{"compound": "Ca2AuAs", "space_group": "Immm", "system": "neutral As vacancy, under -3% of biaxial strain in the (110) plane (on the ordered crystal's own axes), 32-atom cell", "method": "GGA-PBE", "theoretical E_gap (HOMO-LUMO) [eV]": 0.000}
{"compound": "monoclinic ZrSe₃", "space_group": "P2₁/m", "method": "PBE+D3(BJ)", "a [Å]": 5.348, "cell length b [Å]": 3.720, "c lattice constant [Å]": 9.339, "calculated density [g cm⁻³]": 5.912, "average distance from each atom to its closest neighbor [Å]": 2.563, "angle β between the conventional lattice vectors a and c [°]": 97.19, "measured": "a = 5.415, b = 3.753 Å (monoclinic quasi-1D ZrSe3, 300 K, powder XRD, on the paper's own axes)"}
{"compound": "monoclinic AgPt₃Au₂", "space_group": "C2", "method": "r²SCAN", "a [Å]": 4.922, "cell length b [Å]": 8.566, "c lattice constant [Å]": 4.858, "calculated density [g cm⁻³]": 18.49, "average distance from each atom to its closest neighbor [Å]": 2.790, "angle β between the conventional lattice vectors a and c [°]": 107.6}
{"compound": "Ti2InC", "space_group": "P63/mmc", "system": "(11-20) surface, 6.2 Å film", "method": "r²SCAN", "theoretical band gap [eV]": 0.00, "measured": "bulk Ti2InC (P63/mmc): band gap = 0 eV (a metal, no gap)"}
{"compound": "orthorhombic Sn₃ZnO₄", "space_group": "Pmm2", "system": "neutral antisite zinc on the tin sublattice (ZnSn) (site 2 of 2), 32-atom cell, from the pure elements", "method": "PBEsol+D3", "remark": "doubtful: it includes the strain energy of another functional's geometry", "defect formation energy [eV]": 0.65}
{"compound": "monoclinic Hg₂Al₃InSe₈", "space_group": "C2", "method": "DFT-LDA", "theoretical maximum bandgap in the neighbourhood of the Fermi energy [eV]": 1.307, "theoretical E_gap (HOMO-LUMO) [eV]": 1.307}
{"compound": "tetragonal YMnAl", "space_group": "P4/nmm", "method": "DFT-LDA", "total magnetic moment per atom [μB per atom]": 0.75}
{"compound": "rhombohedral Zr₂CSe(112̄0) surface", "space_group": "R3̄m", "system": "5.2 Å film", "method": "GGA-PBE", "electronic density of states near the Fermi level (within about 0.2 eV) [states/eV per atom]": 0.435}
{"compound": "triclinic In₄YGaAl₆N₁₂", "space_group": "P1", "system": "neutral vacancy on the nitrogen sublattice (VN) (site 8 of 12), 24-atom cell", "method": "GGA-PBEsol", "mean radial displacement of the defect's first coordination shell (positive outward) [Å]": 0.048, "largest displacement magnitude among host-lattice atoms [Å]": 0.144}
{"compound": "monoclinic SnPbSi₄C₂Ge₄", "space_group": "Cm", "method": "PET-OMat-S (machine-learned potential)", "E_form [eV atom⁻¹]": 0.42}
{"compound": "trigonal Ga₆N₃AsP₂", "space_group": "P31m", "method": "r²SCAN", "electronic density of states near the Fermi level (within about 0.4 eV) [states/eV per atom]": 0.071}
{"compound": "bridgmanite (MgSiO3)", "space_group": "Pnma", "system": "neutral O vacancy (next to 2 Si), 40-atom cell, from the pure elements", "method": "MACE-MPA-0 (machine-learned potential)", "defect formation energy [eV]": 6.62}
{"compound": "half-Heusler ZrPdSn(110) surface", "system": "8.9 Å film", "method": "vdW-DF-cx", "remark": "doubtful: it includes the strain energy of another functional's geometry", "specific surface energy [J m⁻²]": 2.00}
{"compound": "rhombohedral In₂Te₃", "space_group": "R3̄m", "method": "GGA-PBEsol", "theoretical band gap [eV]": 0.00, "measured": "In2Te3 (sphalerite, high-temperature, F-43m): band gap = 1.0 eV (298 K, approximate)"}
{"compound": "SnGeO₄", "system": "(001)-cut slab, about 8 Å thick ({101} on the underlying tetragonal axes)", "method": "GGA-PBEsol", "valence band maximum below the vacuum level [eV]": 7.32}
{"compound": "2H-GaP(112̄0) surface", "system": "9.6 Å film", "method": "HSE06@PBE", "theoretical band gap [eV]": 2.26, "measured": "GaP (P63mc): band gap = 2.19 eV (nanostructure, film, 10 K, photoluminescence excitation)"}